First-principles data

Compound	Symmetry	System	Method	Result	experiment
ZnAuPtLi	I4/mmm	-	r2SCAN+rVV10	shear elastic modulus 48 GPa; Young's modulus E 127 GPa	-
Na11O4N	I4/m	-	DFT-r2SCAN	computed E$_{gap}$ 0.9 eV	-
VCrNaF$_6$	R3	-	DFT-r2SCAN	net magnetic moment μ 0.0 Bohr magnetons per atom	-
VPt3	Pm-3m	-	DFT-PBE	net magnetic moment μ 0.3 Bohr magnetons per atom	saturation moment per atom 0.025 μB (4.2 K, high-field magnetization to 150 kOe)
Sn$_7$Au$_3$Rh$_4$Hf$_6$	R3	-	DFT-r2SCAN	V/N 22 Å^3/atom	-
Ta2CrCAs	Cmcm	-	DFT-r2SCAN	V/N 14 Å^3/atom	-
Sr3CaSn2	P42/mcm	-	DFT-HSE06	computed E$_{gap}$ 0.9 eV	-
MoScO$_3$	R3c	-	r2SCAN+U	density 5.27 g cm⁻³	-
LiMn2AsO6	R3	-	r2SCAN+U	max. atomic moment 4.02 Bohr magnetons; saturation magnetic polarisation J$_s$ 0.99 T; energy of the lowest non-ferromagnetic order relative to the ferromagnetic state 7 meV per magnetic atom	-
rock-salt LiBr	Fm-3m	-	r2SCAN+rVV10	E$_{form}$ -1.7 eV per atom	formation enthalpy -350.9 kJ/mol, or -1.818 eV/atom (298 K)
BiAg$_2$YSe$_4$	P3m1	-	r2SCAN+rVV10	V/N 27 Å^3/atom	-
MnGeTe$_3$	R$\bar{3}$	-	DFT-PBE	density 5.80 g cm⁻³; energy relative to the most stable decomposition products 54 meV/atom; crystal binding energy relative to isolated atoms 3.08 eV per atom; total density of states (TDOS) at E$_F$ 0.54 per eV per atom	-
CrI$_2$	C2/m	double counting: following, kelvin: 600	PBEsol+DMFT at 600 K, paramagnetic	E$_g$ (DMFT, paramagnetic) 0.9 eV; maximum persistent local magnetic moment along one axis in the paramagnetic state (DMFT) 4.1 Bohr magnetons; maximum root-mean-square z component of the instantaneous local moment in DMFT 4.14 Bohr magnetons	-
MoV$_2$O$_6$F$_4$	P2$_1$	-	r2SCAN+rVV10	V/N 12 Å^3/atom	-
CrRbO$_3$F	Cc	-	DFT-HSE06	computed E$_{gap}$ 4.3 eV	-
CaBaSi	P4/nmm	-	DFT-PBE	net magnetic moment μ 0.0 Bohr magnetons per atom	-